DFT results

In experiments on Bi2O2Se (I4/mmm), the formation enthalpy is -438 kJ/mol (give or take 0.035, at 298 K, from decomposition pressures). Bi₂O₂Se [No. 166] was studied in PBE+D3, where its ΔEf equals -0.7 eV atom⁻¹.
Within TPSS, brownmillerite In₂O₅Sr₂ [No. 46] (uniaxial strain ε = +1.6% along [100]) (remark: doubtful) is found to have a mh* (harmonic average over directions) of 0.730 mₑ.
Within DFT (PBE), ordered Cd₀.₂₅Hg₀.₂₅Zn₀.₅S [No. 8] is found to have a S-wave velocity of the polycrystalline material of 2.083 km/s and an elastic Debye temperature θD of 243.8 K.
Within DFT (PBEsol), La₄O₁₀Pt₃ [No. 139] is found to have a ΔEf of -2.0 eV atom⁻¹.
spinel Al₂CdO₄ [No. 227] was studied in DFT (PBE), where its VRH Poisson's ratio equals 0.327, its aggregate compressional wave velocity VP equals 7.261 km/s, its S-wave velocity of the polycrystalline material equals 3.684 km/s and its elastic Debye temperature θD equals 554.9 K.
Within DFT (PBEsol), Co₂Pd [No. 63] (spin-unpolarized) is found to have a unit-cell edge length a of 2.555 Å, a c lattice constant of 4.069 Å, a mass per unit volume of 10.56 g/cc and an average nearest-neighbor distance ⟨dNN⟩ of 2.419 Å.
Within r2SCAN meta-GGA, AlLaO₃ [No. 74] (remark: doubtful: it includes the strain energy of another functional's geometry) is found to have a relative energy vs. the R3̄c polymorph of -0.03 meV/atom.
Within rev-vdW-DF2, BeGeSeTe [No. 187] is found to have a ΔEf of -0.1 eV atom⁻¹.
Si₈TaW₃ [No. 139] was studied in MACE-MPA-0 (machine-learned potential), where its elastic stiffness c44 equals 174.6 GPa, its VRH Poisson's ratio equals 0.236, its aggregate compressional wave velocity VP equals 7.427 km/s, its S-wave velocity of the polycrystalline material equals 4.365 km/s and its elastic Debye temperature θD equals 602.5 K.
Within r2SCAN meta-GGA, Ga₂LaO₆Sc [No. 121] (remark: doubtful) is found to have a mh* (harmonic average over directions) of 1.057 mₑ.
ordered GaTe₀.₅Se₀.₅ [No. 156] (-2.4% (0001) biaxial strain) was studied in PBE+D3(BJ), where its strain perpendicular to the (0001) plane equals 1.486 %.
Co₃Mg₃MnO₈ [No. 166] was studied in PBE+U, where its average volume per atom equals 10 Å3/atom.
O₄SiZr [No. 44] (+1.2% shear deformation between [100] and [001]) was studied in PET-OMat-S (machine-learned potential), where its strain energy per atom equals 0.160 meV/atom and its shearing stress equals 0.193 GPa.
Mo₂O₈TaTi [No. 25] was studied in rVV10, where its average volume per atom equals 12 Å3/atom.
AlCoNiPt [No. 47] was studied in PET-OMat-S (machine-learned potential), where its average volume per atom equals 13 Å3/atom.
Within DFT (PBE), a sheet of InI (+1% uniaxial strain in its plane, at right angles to a shortest lattice vector) (remark: without LO-TO splitting) is found to have a highest Γ-point phonon frequency of 102 cm^-1.
Within DFT (PBE), ordered Mg₀.₅Cd₀.₅Si₀.₅Ge₀.₅O₃ [No. 146] (+0.75% (0001) biaxial strain) is found to have a unit-cell edge length a of 5.038 Å, a c lattice constant of 14.32 Å, a mass per unit volume of 5.277 g/cc, an average nearest-neighbor distance ⟨dNN⟩ of 1.902 Å, a minimum first-shell coordination distance d_min of Ge of 1.929 Å and a distance from germanium to the furthest atom in its first coordination sphere of 1.958 Å.
ordered SnSe₁.₂₅S₀.₇₅ [No. 8] (uniaxial strain ε = -1% along [100]) was studied in r2SCAN+D3(BJ) (remark: doubtful), where its mh* (harmonic average over directions) equals 0.750 mₑ.
As measured, SrF2 (Fm-3m) has a static permittivity of 6.45 (single crystal, 300 K, at 8.5 GHz). cubic SrF2 [Fm-3m] was studied in DFT (PBEsol), where its static dielectric constant ε0 equals 7.
In experiments on unstrained CdTe (zincblende, F-43m), the band gap is 1.43 eV (298 K). zinc-blende CdTe [F-43m] (on the lattice of HgTe) was studied in HSE06 hybrid DFT, where its theoretical band gap equals 1.5 eV.
elpasolite Cl₆Cs₂LaNa [No. 225] was studied in DFT (PBE), where its average volume per atom equals 35 Å3/atom.
ClLi₄N [No. 166] (-1% (0001) biaxial strain) was studied in DFT (PBE), where its strain energy per atom equals 0.892 meV/atom and its mean in-plane normal stress in the tension-positive convention equals -1.141 GPa.
Measurements on Bi2Pt (Pa-3) find a volume of 25.09 Å³/atom (diffraction). Within SevenNet-l3i5 (machine-learned potential), γ-Bi₂Pt is found to have an average volume per atom of 27 Å3/atom.
Ga3AlP4 [R3m] (at 4.5 GPa) was studied in GFN1-xTB (tight binding), where its average volume per atom equals 21 Å3/atom.